{"compound": "Li2SnF6", "space_group": "P-31m, trigonal", "method": "r²SCAN", "average volume per atom [Å3/atom]": 10.6}
{"compound": "In2SnP", "space_group": "P63/mmc", "method": "HSE06", "mean density of states in a window of roughly ±0.2 eV centred on E_F [states/eV per atom]": 0.349}
{"compound": "CrRuP", "space_group": "Pnma, orthorhombic", "system": "at 5 GPa", "method": "HSE06", "calculated minimum direct energy gap [eV]": 0.576, "largest local magnetic moment (spin contribution) [μ_B]": 3.396, "median ħω of optical transitions [eV]": 2.473}
{"compound": "Nb6GaSn", "space_group": "Pm-3, cubic", "system": "on the lattice of Nb6GaGe", "method": "PBEsol", "mean density of states in a window of roughly ±0.2 eV centred on E_F [states/eV per atom]": 1.390}
{"compound": "PbSnTeSe", "space_group": "Pmm2, orthorhombic", "system": "-1% uniaxial strain along [100]", "method": "HSE06", "calculated band gap [eV]": 0.27}
{"compound": "Zr3TiO8", "space_group": "P-43m", "system": "at 5 GPa", "method": "DD-r2SCANH", "calculated minimum direct energy gap [eV]": 5.627}
{"compound": "Hf5N4", "space_group": "I4/m, tetragonal", "system": "-3.6% biaxial strain in the (110) plane", "method": "PBEsol", "remark": "doubtful: the k-mesh, or the interpolation on it, may be too coarse", "mean density of states in a window of roughly ±0.2 eV centred on E_F [states/eV per atom]": 0.390}
{"compound": "FeCu7", "space_group": "I4/mmm", "method": "PBEsol", "K_0 [GPa]": 168}
{"compound": "FeCSi", "space_group": "C2/m, monoclinic", "system": "spins ferromagnetic", "method": "TM", "remark": "doubtful: it includes the strain energy of another functional's geometry", "formation energy from the elements [eV atom⁻¹]": 0.15}
{"compound": "Co3Sn4", "space_group": "C2/m", "system": "spins ferromagnetic", "method": "vdW-DF-C09", "magnetization M [μ_B/atom]": 0.13}
{"compound": "Ti2V4MoWC4", "space_group": "Cm, monoclinic", "method": "r²SCAN", "mean distance d_avg of the 12 nearest atoms from the C site [Å]": 2.509}
{"compound": "Ti2Co7", "space_group": "C2/m", "method": "r2SCAN+rVV10", "remark": "doubtful", "magnetization M [μ_B/atom]": 1.06}
{"compound": "Ca4HfPtO8", "space_group": "P2/m, monoclinic", "method": "v2-sregTM", "strong-absorption onset (α = 10 μm⁻¹) [eV]": 3.500, "reflectance at 589 nm [%]": 15.83, "589 nm refractive index": 2.321, "k (589 nm)": 0.024, "193 nm refractive index": 2.152, "k (193 nm)": 0.992}
{"compound": "Ba2Pt3AgSn4", "space_group": "P-4m2, tetragonal", "method": "LDA", "average volume per atom [Å3/atom]": 23.5}
{"compound": "D022 VPd3", "space_group": "I4/mmm, tetragonal", "method": "r²SCAN", "remark": "not the ground state", "average volume per atom [Å3/atom]": 14.5, "experimental value": "volume = 14.34 Å³/atom (diffraction)"}
{"compound": "Sc8SnP6", "space_group": "R-3, rhombohedral", "system": "at 1.5 GPa", "method": "PBEsol", "c33 [GPa]": 60.47, "c44 [GPa]": 60.01, "ν (Hill average)": 0.296, "longitudinal sound speed in the polycrystalline material [km/s]": 5.340, "shear sound speed (polycrystalline) [km/s]": 2.872, "elastic Debye temperature θ_D [K]": 349.7}
{"compound": "TiCu2", "space_group": "Cmcm, orthorhombic", "system": "-0.75% uniaxial strain along [001]", "method": "SevenNet-0 (machine-learned potential)", "average volume per atom [Å3/atom]": 13.3}
{"compound": "HfTiPd6", "space_group": "P4/mmm", "method": "HSE06", "remark": "doubtful: the average over energy may be far from the value at the Fermi level itself, and can even change the other way", "mean density of states in a window of roughly ±0.4 eV centred on E_F [states/eV per atom]": 0.420}
{"compound": "In2Ga4AlAs7", "space_group": "R3m, rhombohedral", "method": "PET-OMAD-S (machine-learned potential)", "K_0 [GPa]": 60}
{"compound": "Co2AlSi", "space_group": "Fm-3m, cubic", "system": "no spin", "method": "r²SCAN", "average volume per atom [Å3/atom]": 10.7}
{"compound": "TiMn2Pt", "space_group": "P4/mmm", "system": "spins up-up-down-down", "method": "PBEsol", "magnetization M [μ_B/atom]": 0.00}
{"compound": "Sr3Ca3Ge10", "space_group": "C2, monoclinic", "method": "PET-OMat-S (machine-learned potential)", "K_0 [GPa]": 40}
{"compound": "ilmenite-type ZnGeO3", "method": "PBEsol", "hole effective mass (harmonic mean over directions) [m₀]": 2.107}
{"compound": "V5Al", "space_group": "C2/m, monoclinic", "method": "r²SCAN", "K_0 [GPa]": 174}
{"compound": "La4RhAg2In", "space_group": "R-3m", "system": "+2% biaxial strain in the (0001) plane", "method": "PBEsol", "average volume per atom [Å3/atom]": 26.5}
{"compound": "cubic spinel CoFe2O4", "system": "at 3 GPa", "method": "PBEsol", "remark": "doubtful", "average volume per atom [Å3/atom]": 9.1}
{"compound": "MgPbMn2Te4", "space_group": "R3m, rhombohedral", "method": "HSE12s", "remark": "not the ground state", "hole effective mass (harmonic mean over directions) [m₀]": 0.398, "largest local magnetic moment (spin contribution) [μ_B]": 4.769}
{"compound": "Pb5SSe4", "space_group": "C2/m, monoclinic", "system": "-1% biaxial strain in the (001) plane", "method": "GFN1-xTB (tight binding)", "E_strained − E_unstrained [meV atom⁻¹]": 2.183, "average in-plane stress (σ_xx + σ_yy)/2 (tensile > 0) [GPa]": -1.417}
{"compound": "Ba2IrAu", "space_group": "R3m", "system": "-2.4% biaxial strain in the (0001) plane", "method": "r²SCAN", "average volume per atom [Å3/atom]": 37.4}
{"compound": "YCuSnS3", "space_group": "P21/m", "system": "+1.5% biaxial strain in the (001) plane", "method": "HSE06", "calculated band gap [eV]": 2.10}
{"compound": "Mo2S2SeTe", "system": "2D slab, +1.6% biaxial strain in its plane", "method": "HSE12s", "calculated minimum direct energy gap [eV]": 1.600}
{"compound": "SrGa2P2", "space_group": "P6_3/mmc, hexagonal", "system": "on the lattice of SrAl2P2", "method": "PBEsol", "strong-absorption onset (α = 10 μm⁻¹) [eV]": 1.870, "reflectance at 589 nm [%]": 42.54, "589 nm refractive index": 4.532, "k (589 nm)": 0.974, "193 nm refractive index": 0.978, "k (193 nm)": 2.369}